First-principles data

| Formula | Space group | System | experiment | Functional | Remark | Result |
|---|---|---|---|---|---|---|
| ZnGaInO<sub>4</sub> | R3m | - | ZnGaInO4 (R-3m): band gap = 3.27 eV (powder, optical gap) | DFT (LDA) | - | theoretical bandgap 1.34 eV |
| YScV2O8 | I-4 | +1.5% biaxial strain in the (001) plane, other dimensions held | - | DFT-HSE06 | - | theoretical bandgap 4.04 eV |
| Al<sub>8</sub>NiSc<sub>2</sub> | P4/mmm | - | - | MACE-MPA-0 (machine-learned potential) | - | elastic constant C<sub>44</sub> 73.80 GPa; Poisson's ratio (Voigt–Reuss–Hill average) 0.231; v<sub>L</sub> (polycrystal) 7.605 km/s; v<sub>t</sub> (polycrystal) 4.498 km/s; θ<sub>D</sub>^el 581.9 K |
| LiIn2SbS2 | I-4m2 | - | - | DFT-PBEsol | - | incompressibility 38 GPa |
| ordered GaAs<sub>0.75</sub>P<sub>0.25</sub> | Cm | - | - | DFT-r2SCAN | - | Voigt–Reuss–Hill shear modulus 49.03 GPa; polycrystalline Young's modulus (Hill) 121.1 GPa; frequency of the highest optical mode at Γ in the computed cell 347.9 cm-1; ΔE<sub>mix</sub> vs. P63mc GaAs and P63mc GaP 6.615 meV/atom; Poisson's ratio (Voigt–Reuss–Hill average) 0.235; empirically predicted hardness H<sub>V</sub> 7.404 GPa |
| Cu2SbNS8 | C2 | - | - | DD-r2SCANH | - | theoretical minimum direct energy gap 1.811 eV |
| Au<sub>4</sub>V | I4/mmm | (001) biaxial strain, ε<sub>∥</sub> = +3%, ε<sub>⊥</sub> = 0 | - | rSCAN | - | electronic DOS in a window of about ±0.2 eV centered on the Fermi energy 0.676 states/eV per atom |
| ScAl4AgSe8 | R3m | - | - | DFT-HSE06 | - | theoretical bandgap 1.21 eV |
| AgNb<sub>2</sub>Cl<sub>12</sub> | P-1 | - | - | r2SCAN+D3(BJ) | - | ρ<sub>calc</sub> 3.159 g/cc; average nearest-neighbor distance ⟨d<sub>NN</sub>⟩ 2.361 angstrom; lattice parameter along the a axis 6.223 angstrom; b-axis lattice constant 6.550 angstrom; length of lattice vector c 10.72 angstrom; avg. distance from Nb to its 6 NNs 2.375 angstrom |
| Nb<sub>3</sub>Ti | Fm-3m | - | - | DFT (LDA) | without LO-TO splitting | highest optical phonon frequency at Γ 223 cm-1 |
| GaMg<sub>2</sub>KO<sub>4</sub> | I-42m | - | - | optPBE-vdW | doubtful | hole effective mass (harmonic mean over directions) 5.437 m0 |
| Sr<sub>5</sub>SeS<sub>3</sub>Te | Cm | - | - | DFT-PBEsol | - | theoretical minimum direct energy gap 2.224 eV |
| CuAuAl<sub>4</sub> | I422 | - | - | DFT-PBEsol | without LO-TO splitting | highest optical phonon frequency at Γ 303 cm-1 |
| CoB | P6<sub>3</sub>/mmc | - | CoB (Pnma): volume = 7.86 Å³/atom (diffraction) | PET-OMat-S (machine-learned potential) | - | cell volume per atom 8.2 Å³ per atom |
| HfBi<sub>2</sub>SrO<sub>6</sub> | R3 | - | - | DFT-PBEsol | - | elastic constant C<sub>33</sub> 100.6 GPa; elastic constant C<sub>44</sub> 29.96 GPa; Poisson's ratio (Voigt–Reuss–Hill average) 0.406; v<sub>L</sub> (polycrystal) 3.705 km/s; v<sub>t</sub> (polycrystal) 1.474 km/s; θ<sub>D</sub>^el 199.7 K |
| rock-salt MgSe | - | - | MgSe (zinc blende, F-43m): band gap = 4.05 eV (300 K) | PBE0-1/3 | - | theoretical bandgap 3.92 eV |
| V<sub>2</sub>MgS<sub>6</sub> | C2/m | - | - | DFT-r2SCAN | - | cell volume per atom 23.1 Å³ per atom |
| AlMo | P4/nmm | - | - | WC | - | electronic DOS in a window of about ±0.2 eV centered on the Fermi energy 0.494 states/eV per atom; avg. Fermi velocity v<sub>F</sub> 4.525 10⁵ m/s |
| ordered Mg<sub>0.5</sub>Cd<sub>0.5</sub>I | P6<sub>3</sub>/mmc | - | - | DFT-PBEsol | - | hole effective mass (harmonic mean over directions) 0.667 m0 |
| Ge4C | R3m | +3% biaxial strain in the (0001) plane, other dimensions held | - | PET-OMat-S (machine-learned potential) | without LO-TO splitting | highest optical phonon frequency at Γ 583 cm-1 |
| Ga<sub>5</sub>NAs<sub>4</sub> | R3m | - | - | BEEF-vdW | - | cell volume per atom 21.7 Å³ per atom |
| LiO | C2/m | - | LiO (P63/mmc): density = 2.36 g/cm³ (given as specific gravity) | DFT-PBEsol | - | lattice parameter along the a axis 5.641 angstrom; b-axis lattice constant 3.493 angstrom; length of lattice vector c 3.889 angstrom; ρ<sub>calc</sub> 2.158 g/cc; average nearest-neighbor distance ⟨d<sub>NN</sub>⟩ 1.732 angstrom; interaxial angle β in the conventional cell 112.9 deg |
| AcLaLi<sub>4</sub>KCsAs<sub>4</sub> | Cm | - | - | DFT-r2SCAN | - | mean clamped-ion dielectric constant 7.595; directionally averaged long-wavelength refractive index 2.756 |
| LuBiO<sub>3</sub> | R3c | - | - | DFT-HSE06 | - | theoretical minimum direct energy gap 4.446 eV |
| BiTeF | P6<sub>3</sub>mc | +1% equibiaxial strain in (0001) | - | DFT-r2SCAN | - | cell volume per atom 28.1 Å³ per atom |
| Pb<sub>2</sub>SrK<sub>2</sub>Se<sub>4</sub> | C2/m | - | - | SevenNet-l3i5 (machine-learned potential) | - | heat of formation -1.06 eV atom⁻¹ |
| ordered ZnSe<sub>0.5</sub>Te<sub>0.5</sub> | P3m1 | - | - | Stillinger-Weber (force field) | - | elastic constant C<sub>44</sub> 22.78 GPa; Poisson's ratio (Voigt–Reuss–Hill average) 0.322; v<sub>L</sub> (polycrystal) 4.511 km/s; v<sub>t</sub> (polycrystal) 2.314 km/s; θ<sub>D</sub>^el 262.0 K |
| V<sub>2</sub>WTaGe<sub>2</sub> | P4mm | - | - | DFT-HSE06 | - | theoretical bandgap 0.00 eV |
| RhVMo<sub>2</sub> | P4/mmm | - | - | DFT-r2SCAN | - | ρ<sub>0λ</sub> within the basal plane 7.742 10⁻¹⁶ Ω m²; ρλ figure of merit for c-axis transport 8.240 10⁻¹⁶ Ω m² |
| TiMo2Si2C5 | R3m | +2% biaxial strain in the (0001) plane | - | DFT (LDA) | - | electronic DOS in a window of about ±0.2 eV centered on the Fermi energy 0.404 states/eV per atom; elastic strain energy 10.32 meV/atom; average in-plane stress (tensile positive) 6.961 GPa |
| TiN | P-6m2 | - | TiN (Fm-3m): volume = 9.51 Å³/atom (diffraction) | MS-B86bl | - | cell volume per atom 9.9 Å³ per atom |
| SnAlLa | P-6m2 | - | - | DFT-PBEsol | doubtful | avg. Fermi velocity v<sub>F</sub> 3.767 10⁵ m/s |